Computed values

According to PBE+D3(BJ), a sheet of BiSb3Se3Te3 (+2% in-plane uniaxial strain perpendicular to the shortest lattice vector) has a calculated minimum vertical band gap of 1.032 eV.

According to Stillinger-Weber (force field), a sheet of WMoS2Te2 (in-plane εxx = εyy = +4.8%) has an E_strain of 46.35 meV/atom and a mean in-plane 2D stress (positive = tensile) of 4.253 N/m.

At the PET-OMat-S+D3(BJ) (machine-learned potential) level, trigonal HfPtS4 [P3m1] shows an average volume per atom of 20.1 Å³/atom.

At the HSE06 hybrid DFT level, orthorhombic SiGe [Pmma] (at a pressure of 6 GPa) shows a calculated energy gap of 0.80 eV. Experiment gives Si0.5Ge0.5 (alloy, amorphous) an optical gap of 1.43 eV (film, hydrogenated a-Si,Ge:H, about 50 at.% Ge, magnetron sputtered, Tauc plot).

According to PBEsol+D3(BJ)-ATM, tetragonal NaMgP [P4/nmm] has an average volume per atom of 20.2 Å³/atom.

According to rVV10, tetragonal MgSnO2 [P4mm] (cell parameters taken from CdSnO2) (remark: doubtful) has an effective mass of electrons of 0.55 m₀.

At the PET-OMAD-S (machine-learned potential) level, orthorhombic TiTaRe2 [Pmmm] (+2% biaxial strain in (010), no Poisson relaxation) shows an E_strain of 19.36 meV/atom and an avg. in-plane stress (+ = tension) of 9.674 GPa.

According to GGA-PBEsol, orthorhombic MoAg [Cmmm] has a density of states within about 0.2 eV of the Fermi energy of 0.671 states/eV per atom, a GH of 58.02 GPa and a Hill-averaged Young's modulus of 158.4 GPa.

At the PBE+D3(BJ) level, MoO3 [Ama2] shows an average volume per atom of 15.4 Å³/atom. In the lab, MoO3 (Pnma) shows a volume of 12.69 Å³/atom (diffraction).

At the r2SCAN+D3(BJ) level, In2GaAlSe6 [P-6m2] (remark: doubtful: it includes the strain energy of another functional's geometry) shows a formation enthalpy of -0.61 eV per atom.

At the GGA-PBE level, tetragonal Cu2CdTiTe4 [I-42m] (uniaxial [110] strain of +1%, laterally clamped) (remark: doubtful: the gap is so narrow that the bands may be inverted) shows an effective mass of electrons of 0.76 m₀.

According to r2SCAN meta-GGA, cubic NaEuHfWO6 [F-43m] (remark: doubtful) has a density of states within about 0.2 eV of the Fermi energy of 0.257 states/eV per atom and a spin polarization around the Fermi energy of 14.87 %.